First-principles data

1. monoclinic Na10Ni7Al12O36 [C2/m, No. 12]: HSE06 (remark: the magnetic order is undecided) maximum local magnetic moment 1.73 μB, magnetization 0.04 T
2. monoclinic Li4Mn3Ga2Te9 [C2, No. 5]: r2SCAN maximum local magnetic moment 4.27 μB, magnetization 0.28 T, abs(P(EF)) 100 %, energy of the lowest non-ferromagnetic order relative to the ferromagnetic state 39 meV per magnetic atom
3. monoclinic CrTiO4 [Cc, No. 9]: r2SCAN+U maximum local magnetic moment 1.88 μB, magnetization 0.39 T, energy of the lowest non-ferromagnetic order relative to the ferromagnetic state 25 meV per magnetic atom
4. triclinic CuNi9O10 [P-1, No. 2]: HSE06 maximum local magnetic moment 1.68 μB, magnetization 0.06 T
5. tetragonal Mn2FeCo [P4/mmm, No. 123]: r2SCAN maximum local magnetic moment 3.68 μB, magnetization 0.70 T, abs(P(EF)) 85 %, energy of the lowest non-ferromagnetic order relative to the ferromagnetic state -126 meV per magnetic atom
6. orthorhombic CoRh3O6 [Pna2_1, No. 33]: r2SCAN+U maximum local magnetic moment 2.36 μB, magnetization 0.00 T, energy of the lowest non-ferromagnetic order relative to the ferromagnetic state -7 meV per magnetic atom
7. monoclinic AlIrO3 [P2_1/c, No. 14]: r2SCAN (remark: the magnetic order is undecided) maximum local magnetic moment 0.17 μB, magnetization 0.00 T, abs(P(EF)) 0.00 %, energy of the lowest non-ferromagnetic order relative to the ferromagnetic state -3 meV per magnetic atom
8. orthorhombic YCo10Al2 [Immm, No. 71]: r2SCAN maximum local magnetic moment 1.97 μB, magnetization 1.18 T, abs(P(EF)) 50 %, energy of the lowest non-ferromagnetic order relative to the ferromagnetic state 85 meV per magnetic atom
9. tetragonal Mn2Pt [P4/mmm, No. 123]: r2SCAN maximum local magnetic moment 3.95 μB, magnetization 0.55 T, abs(P(EF)) 23 %, energy of the lowest non-ferromagnetic order relative to the ferromagnetic state -206 meV per magnetic atom
10. triclinic CaMgFeTe3 [P1, No. 1]: r2SCAN maximum local magnetic moment 3.07 μB, magnetization 0.00 T, energy of the lowest non-ferromagnetic order relative to the ferromagnetic state -162 meV per magnetic atom
11. tetragonal Ni2Pd7Sb [P4/nmm, No. 129]: r2SCAN (remark: the magnetic order is undecided) maximum local magnetic moment 1.03 μB, magnetization 0.21 T, abs(P(EF)) 56 %, energy of the lowest non-ferromagnetic order relative to the ferromagnetic state 0.0 meV per magnetic atom
12. orthorhombic NbMoMn3P5 [Pnma, No. 62]: r2SCAN+rVV10 maximum local magnetic moment 3.15 μB, magnetization 0.00 T, abs(P(EF)) 0.00 %, energy of the lowest non-ferromagnetic order relative to the ferromagnetic state -28 meV per magnetic atom
13. triclinic BaAg2MnO6 [P-1, No. 2]: r2SCAN maximum local magnetic moment 2.45 μB, magnetization 0.00 T, energy of the lowest non-ferromagnetic order relative to the ferromagnetic state -9 meV per magnetic atom
14. Mn2Co5Sn [P4/mmm]: r2SCAN maximum local magnetic moment 3.56 μB, magnetization 1.74 T, abs(P(EF)) 71 %, energy of the lowest non-ferromagnetic order relative to the ferromagnetic state 142 meV per magnetic atom
15. monoclinic Ca2Fe2TaN5 [C2, No. 5]: r2SCAN maximum local magnetic moment 3.16 μB, magnetization 0.00 T, energy of the lowest non-ferromagnetic order relative to the ferromagnetic state -396 meV per magnetic atom
16. hexagonal Bi3NiO6 [P6_3/mcm, No. 193]: r2SCAN+U+rVV10 (remark: the magnetic order is undecided) maximum local magnetic moment 1.67 μB, magnetization 0.18 T, abs(P(EF)) 40 %, energy of the lowest non-ferromagnetic order relative to the ferromagnetic state 3 meV per magnetic atom
17. hexagonal MnCoGe [P6_3mc, No. 186]: r2SCAN (remark: the magnetic order is undecided) maximum local magnetic moment 3.60 μB, magnetization 1.33 T, abs(P(EF)) 14 %, energy of the lowest non-ferromagnetic order relative to the ferromagnetic state 1.3 meV per magnetic atom [experiment: MnCoGe (TiNiSi type, Pnma): saturation moment per atom = 1.38 μB (approximate); MnCoGe (hexagonal Ni2In-type, P63/mmc): ordered moment = 2.4 μB (for Mn, NMR)]
18. cubic Co2ZnAl [Fm-3m, No. 225]: r2SCAN maximum local magnetic moment 0.70 μB, magnetization 0.00 T, abs(P(EF)) 0.00 %, energy of the lowest non-ferromagnetic order relative to the ferromagnetic state -17 meV per magnetic atom
19. Ba4Mo2TcO12 [R-3m]: HSE06 maximum local magnetic moment 1.69 μB, magnetization 0.00 T, energy of the lowest non-ferromagnetic order relative to the ferromagnetic state -28 meV per magnetic atom
20. rhombohedral Ta6Ni7 [R-3m, No. 166]: r2SCAN maximum local magnetic moment 0.50 μB, magnetization 0.00 T, abs(P(EF)) 0.00 %, energy of the lowest non-ferromagnetic order relative to the ferromagnetic state -4.1 meV per magnetic atom
21. rhombohedral V4Mn2C5 [R-3m, No. 166]: r2SCAN maximum local magnetic moment 2.16 μB, magnetization 0.00 T, abs(P(EF)) 0.00 %, energy of the lowest non-ferromagnetic order relative to the ferromagnetic state -16.1 meV per magnetic atom
22. orthorhombic LiNi5CoO8 [Immm, No. 71]: r2SCAN+U maximum local magnetic moment 1.62 μB, magnetization 0.51 T, abs(P(EF)) 93 %
23. Pt2MnGa [I4/mmm]: r2SCAN maximum local magnetic moment 3.99 μB, magnetization 0.87 T, abs(P(EF)) 18 %, energy of the lowest non-ferromagnetic order relative to the ferromagnetic state 51 meV per magnetic atom
24. hexagonal Ta2Mn3Fe [P6_3/mmc, No. 194]: r2SCAN maximum local magnetic moment 2.25 μB, magnetization 0.00 T, abs(P(EF)) 0.00 %, energy of the lowest non-ferromagnetic order relative to the ferromagnetic state -56.4 meV per magnetic atom